Calculated properties

[SevenNet-0 (machine-learned potential)] akimotoite (MgSiO3) (R-3): elastic stiffness constant C44 = 86.22 GPa, polycrystalline Poisson's ratio ν (Hill average) = 0.248, longitudinal sound speed in the polycrystalline material = 9.455 km/s, transverse sound velocity v_t of the polycrystalline aggregate = 5.470 km/s, elastic Debye temperature θ_D = 866.5 K [expt.: C44 106 GPa (ilmenite, single crystal), Poisson's ratio 0.24 (akimotoite), longitudinal speed of sound 10.1 km/s (akimotoite), transverse speed of sound 5.89 km/s (akimotoite), Debye temperature 943 K (from elastic constants, from the density and sound velocities measured by Weidner and Ito)]
[r2SCAN+rVV10] BN (P-6m2): elastic stiffness constant C44 = 6.58 GPa
[DFT-PBE] TlInP2 (R3m) (remark: doubtful): elastic stiffness constant C44 = 23.74 GPa, polycrystalline Poisson's ratio ν (Hill average) = 0.281, longitudinal sound speed in the polycrystalline material = 3.916 km/s, transverse sound velocity v_t of the polycrystalline aggregate = 2.161 km/s, elastic Debye temperature θ_D = 237.5 K
[MACE-MPA-0+D3(BJ) (machine-learned potential)] rhombohedral Y2Sc2InN5 (R-3m): elastic stiffness constant C44 = 123.5 GPa, polycrystalline Poisson's ratio ν (Hill average) = 0.219
[SevenNet-0 (machine-learned potential)] trigonal CdZn5S5O (P3m1): elastic stiffness constant C44 = 22.01 GPa, polycrystalline Poisson's ratio ν (Hill average) = 0.349, longitudinal sound speed in the polycrystalline material = 4.751 km/s, transverse sound velocity v_t of the polycrystalline aggregate = 2.289 km/s, elastic Debye temperature θ_D = 283.4 K
[rigid-ion Morse (force field)] rhombohedral scandium orthoaluminate (R3c): elastic stiffness constant C44 = 95.64 GPa, polycrystalline Poisson's ratio ν (Hill average) = 0.285, longitudinal sound speed in the polycrystalline material = 9.434 km/s, transverse sound velocity v_t of the polycrystalline aggregate = 5.174 km/s, elastic Debye temperature θ_D = 796.0 K [expt.: ScAlO3 (Pnma): transverse speed of sound 4.86 km/s (polycrystal, bulk density 4.15 g/cm3); ScAlO3 (perovskite, Pnma): longitudinal speed of sound 10.08 km/s (isotropic aggregate)]
[MACE-MPA-0 (machine-learned potential)] trigonal sodium tellurate(IV) (P-3): elastic stiffness constant C44 = 7.50 GPa, maximum zone-centre vibrational frequency of the computational cell = 713.5 1/cm, polycrystalline Poisson's ratio ν (Hill average) = 0.280, longitudinal sound speed in the polycrystalline material = 3.666 km/s, transverse sound velocity v_t of the polycrystalline aggregate = 2.026 km/s, elastic Debye temperature θ_D = 268.2 K
[SevenNet-0 (machine-learned potential)] trigonal YScN2 (P3m1): elastic stiffness constant C44 = 103.4 GPa
[MACE-MPA-0 (machine-learned potential)] AgCuAl3 (P3m1): elastic stiffness constant C44 = 25.22 GPa
[SevenNet-0 (machine-learned potential)] Co3NiPd4 (R-3m): elastic stiffness constant C44 = 52.81 GPa, maximum zone-centre vibrational frequency of the computational cell = 238.2 1/cm, excess enthalpy over a mechanical mixture of R-3m CoPd and R-3m NiPd = 8.917 meV per atom, polycrystalline Poisson's ratio ν (Hill average) = 0.343, longitudinal sound speed in the polycrystalline material = 4.865 km/s, transverse sound velocity v_t of the polycrystalline aggregate = 2.380 km/s
[DFT-r2SCAN] bcc elemental iron: elastic stiffness constant C44 = 95.85 GPa, largest local spin magnetic moment μ_spin = 2.707 Bohr magnetons, polycrystalline Poisson's ratio ν (Hill average) = 0.340, longitudinal sound speed in the polycrystalline material = 5.746 km/s, transverse sound velocity v_t of the polycrystalline aggregate = 2.828 km/s, elastic Debye temperature θ_D = 416.1 K [expt.: C44 117 GPa (bcc), ordered moment 2.2 μB (for Fe, polarized neutron diffraction), Poisson's ratio 0.29 (polycrystal, 295 K), longitudinal speed of sound 5950 m/s, or 5.95 km/s (298 K, electrolytic iron), transverse speed of sound 3.24 km/s (polycrystal, 295 K), Debye temperature 470 K (α, bulk)]
[MACE-MPA-0 (machine-learned potential)] InAlGa2O6 (R3): elastic stiffness constant C44 = 73.66 GPa, maximum zone-centre vibrational frequency of the computational cell = 650.2 1/cm, excess enthalpy over a mechanical mixture of R3 InGa3O6 and R3 InAl3O6 = -3.591 meV per atom, polycrystalline Poisson's ratio ν (Hill average) = 0.300, longitudinal sound speed in the polycrystalline material = 7.002 km/s, transverse sound velocity v_t of the polycrystalline aggregate = 3.745 km/s
[MACE-MPA-0+D3(BJ) (machine-learned potential)] rhombohedral InAl3O6 (R3): elastic stiffness constant C44 = 106.2 GPa, maximum zone-centre vibrational frequency of the computational cell = 713.3 1/cm, polycrystalline Poisson's ratio ν (Hill average) = 0.271, longitudinal sound speed in the polycrystalline material = 8.470 km/s, transverse sound velocity v_t of the polycrystalline aggregate = 4.750 km/s, elastic Debye temperature θ_D = 742.6 K
[DFT (LDA)] trigonal Y3C2Br (P-3m1): elastic stiffness constant C44 = 48.22 GPa, polycrystalline Poisson's ratio ν (Hill average) = 0.242, longitudinal sound speed in the polycrystalline material = 5.592 km/s, transverse sound velocity v_t of the polycrystalline aggregate = 3.261 km/s, elastic Debye temperature θ_D = 408.4 K
[SevenNet-l3i5 (machine-learned potential)] rhombohedral InSc2AlO6 (R3): elastic stiffness constant C44 = 79.23 GPa, maximum zone-centre vibrational frequency of the computational cell = 643.5 1/cm, excess enthalpy over a mechanical mixture of R3 InSc3O6 and R3 InAl3O6 = 17.97 meV per atom, polycrystalline Poisson's ratio ν (Hill average) = 0.298, longitudinal sound speed in the polycrystalline material = 7.621 km/s, transverse sound velocity v_t of the polycrystalline aggregate = 4.090 km/s
[PET-MAD-S 1.6+D3(BJ) (machine-learned potential)] BiSbSTe2 (R3m): elastic stiffness constant C44 = 19.92 GPa
[GFN1-xTB (tight binding)] rhombohedral Sn5Ge3Si2 (R3m): elastic stiffness constant C44 = 14.71 GPa, polycrystalline Poisson's ratio ν (Hill average) = 0.337, Vickers hardness (empirical model) = 2.927 GPa
[PET-OMat-S (machine-learned potential)] trigonal HfZrVN3 (P3m1): elastic stiffness constant C44 = 166.0 GPa, polycrystalline Poisson's ratio ν (Hill average) = 0.263, longitudinal sound speed in the polycrystalline material = 6.665 km/s, transverse sound velocity v_t of the polycrystalline aggregate = 3.780 km/s, elastic Debye temperature θ_D = 563.3 K
[MEAM (force field)] CoCu2 (I4/mmm): elastic stiffness constant C44 = 79.16 GPa, polycrystalline Poisson's ratio ν (Hill average) = 0.328, longitudinal sound speed in the polycrystalline material = 5.238 km/s, transverse sound velocity v_t of the polycrystalline aggregate = 2.651 km/s, elastic Debye temperature θ_D = 390.0 K
[PET-MAD-S 1.6 (machine-learned potential)] rhombohedral Ga2Al2SbAs3 (R3m): elastic stiffness constant C44 = 32.63 GPa, maximum zone-centre vibrational frequency of the computational cell = 365.1 1/cm, excess enthalpy over a mechanical mixture of R3m GaAlSb2 and R3m GaAlAs2 = 26.53 meV per atom, polycrystalline Poisson's ratio ν (Hill average) = 0.248, Vickers hardness (empirical model) = 5.592 GPa, longitudinal sound speed in the polycrystalline material = 4.904 km/s
[DFT (LDA)] rhombohedral BiSbSeTe2 (R3m): elastic stiffness constant C44 = 39.57 GPa, polycrystalline Poisson's ratio ν (Hill average) = 0.248
[SevenNet-0 (machine-learned potential)] Fe2Co3Ni3 (P4mm): elastic stiffness constant C44 = 72.70 GPa
[PET-OMAD-S (machine-learned potential)] rhombohedral Hf2Zr2WC5 (R-3m): elastic stiffness constant C44 = 197.4 GPa
[MACE-MPA-0 (machine-learned potential)] tetragonal BaAgNiP2 (I-4m2) (remark: doubtful: it relaxed to a cell whose proportions differ from the given one's by over 8%): elastic stiffness constant C44 = 23.57 GPa
[PET-OMat-S (machine-learned potential)] trigonal In6PAs3Sb2 (P3m1): elastic stiffness constant C44 = 24.79 GPa
[MACE-MPA-0 (machine-learned potential)] ZrC (P63/mmc): elastic stiffness constant C44 = 129.5 GPa
[MACE-MPA-0 (machine-learned potential)] rhombohedral TiCrC2 (R-3m): elastic stiffness constant C44 = 198.1 GPa, polycrystalline Poisson's ratio ν (Hill average) = 0.247, longitudinal sound speed in the polycrystalline material = 9.303 km/s, transverse sound velocity v_t of the polycrystalline aggregate = 5.389 km/s, elastic Debye temperature θ_D = 859.0 K
[PET-OMat-S+D3(BJ) (machine-learned potential)] rhombohedral MnBi2Se2Te2 (R-3m): elastic stiffness constant C44 = 21.44 GPa, polycrystalline Poisson's ratio ν (Hill average) = 0.283
[DFT-PBE] trigonal PbSiC2 (P3m1): elastic stiffness constant C44 = 71.34 GPa
[rigid-ion Morse (force field)] tetragonal Mg3SiO5 (P4/nmm): elastic stiffness constant C44 = 92.78 GPa, maximum zone-centre vibrational frequency of the computational cell = 971.9 1/cm, polycrystalline Poisson's ratio ν (Hill average) = 0.291, longitudinal sound speed in the polycrystalline material = 8.788 km/s, transverse sound velocity v_t of the polycrystalline aggregate = 4.771 km/s, elastic Debye temperature θ_D = 719.1 K
[PET-OMat-S (machine-learned potential)] hexagonal CrSn2 (P6_222): elastic stiffness constant C44 = 23.66 GPa
[SevenNet-l3i5 (machine-learned potential)] tetragonal IrPdGe (P4/nmm) (remark: doubtful: the cell is unstable against strain in DFT): elastic stiffness constant C44 = 1.67 GPa, polycrystalline Poisson's ratio ν (Hill average) = 0.439